Calculated properties

With GGA-PBE, we obtain for hexagonal CaZrIr6Si4 (P6/mmm, no. 191) (at 9 GPa) a density of electronic states g(E) within roughly 0.4 eV on either side of the Fermi level of 0.340 states/eV per atom. In experiments on SrFe0.5Ni0.5O3 (alloy, Pm-3m), the saturation moment per atom is 0.36 μB (5 K, SQUID magnetometry). Calculations on tetragonal Sr2FeNiO6 (P4/mmm, no. 123) with AM05 (remark: doubtful) yield a net spin moment of 0.43 Bohr magnetons per atom. With GGA-PBEsol, we obtain for tetragonal Li2TaNbO6 (I4mm, no. 107) (-0.75% biaxial strain parallel to (001)) a calculated min. direct gap of 2.071 eV. Calculations on tetragonal NbTi3Al4 (P4/mmm, no. 123) with SCAN (remark: doubtful: it includes the strain energy of another functional's geometry) yield a ΔHf of -0.44 eV atom⁻¹. Calculations on TaWSe4 (P-6m2) (+1.5% biaxial strain in the (0001) plane) with LDA yield a density of electronic states g(E) within roughly 0.2 eV on either side of the Fermi level of 0.439 states/eV per atom. Calculations on monoclinic PtNi2GeSi2 (Pm, no. 6) with vdW-DF-cx yield an atomic volume of 13.2 Å3/atom. With PBE+D3, we obtain for orthorhombic bismuth phosphate (Cmcm, no. 63) an electron effective mass of 0.56 m0. With GGA-PBEsol, we obtain for Ti4CoAl7 (Pmmm) (remark: not the ground state; doubtful: it includes the strain energy of another functional's geometry) a ΔHf of -0.40 eV atom⁻¹. With TPSS, we obtain for trigonal CsAu3O2 (P-3m1, no. 164) (-1.5% biaxial strain parallel to (10-10)) a harmonic average of the effective mass of holes over crystal directions of 0.601 m0. With r²SCAN, we obtain for tetragonal ZrTiCo2Bi2 (P-4m2, no. 115) a wavenumber of the lowest-lying optical phonon at the Brillouin zone centre (negative if imaginary) of 72.28 cm-1. With AM05, we obtain for GeSi9C2 (Cm) (+1.5% biaxial strain in the (010) plane) a density of electronic states g(E) within roughly 0.4 eV on either side of the Fermi level of 0.128 states/eV per atom. Calculations on monoclinic Hf2TiN3 (C2/m, no. 12) (uniaxial strain ε = +2.4% along [001]) with PET-OMAD-S (machine-learned potential) yield an atomic volume of 10.9 Å3/atom.